crystal & space group & case & experiment & theory & volume [Å³ per atom] \\
\hline
orthorhombic HgZnSTe & I2$_1$2$_1$2$_1$, No. 24 & uniaxial strain ∥ [001]: -0.75% & - & LDA & 25.6 \\
corundum-type V$_2$O$_3$ & - & uniaxial strain ∥ [0001]: +1.6% & unstrained V2O3 (R-3c): volume = 9.91 Å³/atom (diffraction) & SevenNet-0 (machine-learned potential) & 10.8 \\
tetragonal SrMnCoP$_2$ & I$\bar{4}$m2, No. 119 & - & - & r2SCAN & 16.5 \\
NbCu2 & I4/mmm & - & - & r²SCAN+SOC & 13.7 \\
α-V$_2$O$_5$ & Pmmn, No. 59 & -1.5% (100) biaxial strain & unstrained V2O5 (Pmmn): volume = 12.65 Å³/atom (diffraction) & MACE-MPA-0+D3(BJ) (machine-learned potential) & 12.8 \\
tetragonal Hf$_3$LiAl$_2$ & P4/mmm, No. 123 & - & - & vdW-DF3-opt1 & 18.4 \\
Rh5Ni & P4/mmm & - & - & r2SCAN & 13.2 \\
tetragonal Al$_2$PN & P4/mmm, No. 123 & - & - & r²SCAN+rVV10 & 12.3 \\
monoclinic InSbSeTe$_2$ & C2/m, No. 12 & - & - & r²SCAN+D3(BJ) & 30.4 \\
monoclinic Sr$_2$ThCu$_2$S$_5$ & C2/m, No. 12 & - & - & PBEsol & 21.5 \\
rhombohedral MgPb$_3$SnS$_5$ & R3m, No. 160 & uniaxial strain ∥ [0001]: -3.6% & - & r²SCAN+SOC & 24.0 \\
monoclinic Ba$_2$Al$_3$InSe$_4$Te$_4$ & Pm, No. 6 & - & - & PBEsol & 32.0 \\
L10 PtPd & P4/mmm & - & - & HSE06 & 14.9 \\
CuNiIn3 & P3m1 & - & - & PET-OMat-S (machine-learned potential) & 18.9 \\
monoclinic HfO$_2$ & P2$_1$/c, No. 14 & uniaxial strain ∥ [100]: -3.6% & unstrained HfO2 (P21/c): volume = 11.53 Å³/atom (diffraction) & PBEsol & 11.1 \\
monoclinic WO$_3$ & P2$_1$/c, No. 14 & pressurized to 5 GPa & WO3 (P21/c) at ambient pressure: volume = 13.24 Å³/atom (diffraction) & HISS+SOC & 12.2 \\